Simulation summary

intermetallic Y2Co3Al (#166) / DFT-PBEsol (remark: without LO-TO splitting) / highest Γ-point phonon frequency 373 1/cm
K4SeSO6 (#156) / HSE06+BSE / electron–hole binding energy of the lowest direct excitonic state 2.029 eV / excitation energy of the lowest-lying bright excitonic state 4.158 eV / n(589 nm) with excitonic effects 1.728
BaAl2SiSe6 (P1), +1.2% biaxial strain in the (010) plane / DFT-PBEsol / strain energy 1.285 meV per atom / half-trace of the in-plane stress tensor (compression negative) 0.648 GPa
intermetallic V2Cu3Pd3 (#21) / PBEsol+DMFT (remark: not the ground state) / largest persistent d-electron local moment in the paramagnet 1.888 μ_B / largest unscreened (instantaneous) d-shell local moment 2.579 μ_B / quasiparticle mass enhancement factor m*/m_b 2.881
HfIrPdIn (F-43m) / DFT-r2SCAN / atomic volume 17.3 Å³/atom
iron silicide (Fe5Si) (#65) / DFT-r2SCAN / theoretical density 7.347 g/cm³ / average distance from each atom to its closest neighbor 2.454 Å / lattice parameter along the a axis 3.902 Å / lattice parameter b 11.66 Å / lattice parameter c 3.054 Å / ⟨d⟩ from the Si site to its 14 NNs 2.628 Å
hafnium molybdenum tin sulfide (HfMoSn2S8) (#12) / DFT-r2SCAN / formation enthalpy -0.79 eV/atom
intermetallic MgPd2Sn (#225) / PET-OMat-S (machine-learned potential) / atomic volume 17.3 Å³/atom
magnesium gallium tin arsenide (MgGa2SnAs4) (#121) / DFT-r2SCAN / CBM effective mass 0.06 m_e
SrGa5 (P6/mmm) / MACE-MPA-0 (machine-learned potential) / bulk modulus B 39 GPa
Mg2C3 (C2/m) / DFT (LDA) (remark: without LO-TO splitting) / highest Γ-point phonon frequency 1752 1/cm
intermetallic RhPdCuAl (#216), external pressure of 12 GPa / SOGGA / softest optical mode frequency at q = 0 (negative if unstable) 204.8 1/cm
GeS2 (#122), +2.4% equibiaxial strain in (110) / DFT-PBEsol / strain energy 3.487 meV per atom / half-trace of the in-plane stress tensor (compression negative) 0.978 GPa
LuTeCl (#129) / SevenNet-l3i5 (machine-learned potential) / atomic volume 24.6 Å³/atom
intermetallic LaAu4Pd (#216) / DFT-PBEsol / electrical resistivity at 300 K 37.5 μΩ-cm
Ce2TeH4 (#166) / DFT-PBEsol (remark: without LO-TO splitting) / highest Γ-point phonon frequency 1093 1/cm
Ti4IrAu (P4/mmm) / DFT-PBEsol (remark: without LO-TO splitting) / highest Γ-point phonon frequency 337 1/cm
ruthenium silicide (Ru2Si3) (#194) / rMS-RPBEl / atomic volume 14.8 Å³/atom [experiment: Ru2Si3 (P-4c2): volume 13.47 Å³/atom (diffraction)]
BaSrMgB2S6 (Cm), +2% biaxial strain in the (100) plane, other dimensions held / r2SCANh / calculated band gap 2.71 eV
ordered Sc0.5In0.25Ga0.25N (#6) / DFT-PBEsol / softest optical mode frequency at q = 0 (negative if unstable) 103.4 1/cm
cesium sodium bismuth bromide (CsNa2BiBr6) (#146), -2.4% equibiaxial strain in (0001) / DFT-r2SCAN / softest optical mode frequency at q = 0 (negative if unstable) 31.03 1/cm / mean clamped-ion dielectric constant 3.287 / n_∞ (orientational average) 1.813 / birefringence (n_e − n_o) -0.012
chalcopyrite ZnSnN2 (I-42d), at 7.5 GPa / DFT-PBEsol / atomic volume 12.8 Å³/atom
MgZn5Te6 (P3m1), +1.6% biaxial strain in the (10-10) plane / PET-OMat-S (machine-learned potential) / strain energy 3.402 meV per atom / half-trace of the in-plane stress tensor (compression negative) 1.139 GPa
strontium zirconium lead oxide (Sr4ZrPb3O12) (#2), -1.6% equibiaxial strain in (010) / DFT-PBEsol / atomic volume 14.1 Å³/atom